| compound | symmetry | system | functional | remark | result | experimental value |
|---|---|---|---|---|---|---|
| Sb2Se3 | - | 2D slab | HSE06@PBE | - | theoretical Eg 1.26 eV | - |
| GeSSe | - | neutral v_S center in a sheet, 36-atom cell, from the pure elements | SCAN | doubtful: it includes the strain energy of another functional's geometry | defect formation energy 0.65 eV | - |
| rhombohedral MgZnSe2 | #166 | - | revPBE+D3(BJ) | doubtful | hole effective mass mh* harmonically averaged over directions 0.553 m₀ | - |
| orthorhombic NbWS4 | #59 | neutral W_Nb center, 24-atom cell | GFN1-xTB (tight binding) | doubtful: it relaxed to a cell whose proportions differ from the given one's by over 8% | electronic density of states near the Fermi level (within about 0.4 eV) 0.474 states/eV per atom | - |
| Cr3Si-type Nb3Pt | - | neutral Pt_Nb center, 32-atom cell, Pt-rich | GGA-PBEsol | - | defect formation energy -1.23 eV | - |
| SrRuO3 | Pnma | (001) surface, 5.5 Å film | PBE+rVV10L | - | electronic density of states near the Fermi level (within about 0.2 eV) 0.855 states/eV per atom | - |
| SbBr3 | C2/m | - | vdW-DF | - | V/N 38.6 Å^3/atom | SbBr3 (P212121): volume = 34.39 Å³/atom (diffraction) |
| vacancy-ordered double perovskite Rb2WCl6 | Fm-3m | - | GGA-PBEsol | - | electronic density of states near the Fermi level (within about 0.2 eV) 1.137 states/eV per atom | - |
| orthorhombic Sn2AsBr | #31 | - | rev-vdW-DF2 | - | min. optical phonon freq. at Γ (imag. as negative) 30.29 cm^-1 | - |
| 2H-WS2 | #194 | 2D slab, 3 layers | rev-vdW-DF2 | - | hole effective mass mh* harmonically averaged over directions 0.785 m₀ | - |
| V2CN | P4/mmm | (110) surface, 8.3 Å film | GGA-PBE | - | average nearest-neighbor distance 2.002 Å; extent of the slab's atomic coordinates along the surface normal 6.436 Å; shortest interatomic distance d_min 1.945 Å | - |
| tetragonal HfO2 | - | (100) slab, 3.5 Å film | PET-OMat-S (machine-learned potential) | - | γ_surf 0.88 J/m2 | - |
| tetragonal PdNiGe | #129 | - | r²SCAN+rVV10 | - | electronic density of states near the Fermi level (within about 0.4 eV) 0.195 states/eV per atom | - |
| Zr2S3Se | P3m1 | Sb substituting for S (site 1 of 3), 1 in 12 | GGA-PBE | doubtful | total spin moment per cell 0.437 μB; largest local magnetic moment (spin contribution) 0.205 μB | - |
| monoclinic Ga5P3AsSb | #8 | neutral v_P center (site 3 of 3), 30-atom cell, from the pure elements | GGA-PBEsol | - | defect formation energy 2.97 eV | - |
| trigonal Ga2AlP3 | #156 | (11-20) slab, 7.8 Å film | HSE06@PBE | - | CBM depth below vacuum 3.94 eV | - |
| tetragonal ThGaSi | #119 | (100) slab, 6.2 Å film | r²SCAN | - | average nearest-neighbor distance 2.649 Å; extent of the slab's atomic coordinates along the surface normal 4.651 Å; shortest interatomic distance d_min 2.362 Å | - |
| hexagonal MnB2 | #191 | neutral H_i center, 24-atom cell, B-rich | SevenNet-l3i5 (machine-learned potential) | - | defect formation energy 0.94 eV | - |
| monoclinic HgMg4S5 | #8 | - | LAK | - | theoretical largest eigenvalue gap in the neighborhood of the Fermi level 1.991 eV; theoretical energy gap between occupied and unoccupied states 1.991 eV | - |
| orthorhombic TiNbAl4 | #38 | (010) slab, 7.8 Å film | revPBE | - | electronic density of states near the Fermi level (within about 0.2 eV) 0.664 states/eV per atom | - |
| hexagonal close-packed Ag | - | (0001) slab, 9.4 Å film | DFT-LDA | - | E_vac − EF 4.86 eV | Ag (Fm-3m): work function = 4.64 eV |
| InBiPBr | - | S_Br center in a sheet, under +2% of biaxial strain in its plane, 25% S | GGA-PBEsol | doubtful | E_vac − EF 5.29 eV | - |
| TaNbCo3Cu3 | P-6m2 | Mn substituting for Cu, 16.7% Mn | GGA-PBEsol | - | electronic density of states near the Fermi level (within about 0.4 eV) 0.692 states/eV per atom | - |
| tetragonal SrAl4 | #139 | Ge_Al center (5-fold site), 2.78% Ge | GGA-PBE | - | electronic density of states near the Fermi level (within about 0.4 eV) 0.302 states/eV per atom | - |
| rhombohedral InAlPSb | #160 | neutral v_In center, 28-atom cell | r²SCAN+rVV10 | doubtful: the moment doesn't fit the electron count, so bands are partly filled on this k-mesh | theoretical largest eigenvalue gap in the neighborhood of the Fermi level 0.819 eV; theoretical energy gap between occupied and unoccupied states 0.000 eV | - |
| tetragonal ZrTiO4 | #88 | (001) slab, 10.4 Å film | GGA-PBEsol | - | ionization potential (IP) 7.41 eV | - |
| monoclinic KSbP2S7 | #5 | - | HSE06@PBE | - | theoretical largest eigenvalue gap in the neighborhood of the Fermi level 2.969 eV; theoretical energy gap between occupied and unoccupied states 2.969 eV | - |
| tetragonal YSe | #139 | P_Se center, under -2.4% of biaxial strain in the (001) plane, 1 in 16 | GGA-PBEsol | - | length of lattice vector a 3.928 Å; lattice constant c 5.718 Å; average bond length at the dopant site (6 nearest neighbors) 2.700 Å; ΔV/V (per-atom volumes) -0.008 % | - |
| monoclinic InGa2Al3N6 | #8 | neutral v_Al center (site 1 of 3), 36-atom cell | r²SCAN | - | total spin moment per cell 3.001 μB; largest local magnetic moment (spin contribution) 0.517 μB | - |
| HgZnTe2 | R3m | (11-20) surface, 11.3 Å film | DFT-LDA | - | theoretical direct band gap 0.726 eV | - |
| PtNiSi | I-4m2 | (100) surface, 9.7 Å film | SevenNet-0 (machine-learned potential) | - | γ_surf 1.40 J/m2 | - |
| villiaumite (NaF) | - | O_F center, 1 in 16 | GGA-PBEsol | doubtful | largest local magnetic moment (spin contribution) 0.708 μB | - |